Simulation summary

crystal	symmetry	case	theory	remark	result	expt.
hexagonal BN	P63/mmc	(0001) in-plane biaxial strain of +1%	vdW-DF-cx	-	atomic volume 9.0 A^3/atom	unstrained BN (P63/mmc): volume = 9.04 Å³/atom (diffraction)
InScN2	P3m1	at 9 GPa	PBEsol	-	atomic volume 13.2 A^3/atom	-
tetragonal CdSnSSe	P4/mmm	at a pressure of 4 GPa	PBEsol	-	DOS near E_F (about ±0.2 eV) 0.187 states/eV per atom; mean magnitude of the group velocity on the Fermi surface 7.528 10⁵ m/s	-
rock-salt ScN	Fm-3m	+1% uniaxial strain along [001]	PBEsol	-	mass density 4.351 g/cm³; ⟨d_NN⟩ 2.232 Å; shortest Sc–X distance (X in the first shell) 2.232 Å; maximum distance from Sc to its first-shell neighbors 2.259 Å; mean lateral strain ε_lat -0.196 %	unstrained ScN (B1, Fm-3m): density = 4.21 g/cm³
tetragonal WNbO4	P-421m	-	PBEsol	-	ΔE_f -2.29 eV/atom	-
Sr2TiMnO6	P4/mmm	-	r2SCAN	not the ground state	net spin moment 0.30 μB per atom	-
Hf4Fe5Ni3	P63/mmc	-	PBE	-	ΔE_f -0.38 eV/atom	-
rhombohedral NaFe4BiO8	R3m	-	PBE	not the ground state	mass density 5.854 g/cm³; ⟨d_NN⟩ 1.987 Å; unit-cell edge length a 5.962 Å; unit-cell edge length c 16.12 Å; average first-shell bond length around the Fe site 2.021 Å	-
rhombohedral La5ScO9	R3	-	WC	-	atomic volume 15.6 A^3/atom	-
cubic SiGe	F-43m	cell parameters taken from SiSn	PBEsol	-	G_H 37.88 GPa; Hill Young's modulus E_H 68.73 GPa; second-order elastic constant C11 64.68 GPa; second-order elastic constant C12 -3.35 GPa; second-order elastic constant C44 40.70 GPa; Poisson's ratio ν_H in the Hill approximation -0.093	-
rhombohedral Zn2PI	R3m	at a pressure of 0.5 GPa	PBEsol	-	unit-cell edge length a 4.019 Å; unit-cell edge length c 21.17 Å; mass density 4.855 g/cm³; ⟨d_NN⟩ 2.388 Å; shortest Zn–X distance (X in the first shell) 2.244 Å; maximum distance from Zn to its first-shell neighbors 2.322 Å	-
BaYMn2O5	P4/mmm	-1.2% uniaxial strain along [001]	PBEsol	not the ground state	atomic volume 12.1 A^3/atom	unstrained BaYMn2O5 (P4/nmm): volume = 13.08 Å³/atom (diffraction)